{"formula": "Cd₂Zn₂STe₃", "sg": "No. 160", "xc": "DFT-HSE06", "theoretical band gap [eV]": 0.94}
{"formula": "rocksalt gallium telluride", "xc": "DFT-PBEsol", "volume [Å³/atom]": 24.3, "expt.": "GaTe (C2/m): volume 29.94 Å³/atom (diffraction)"}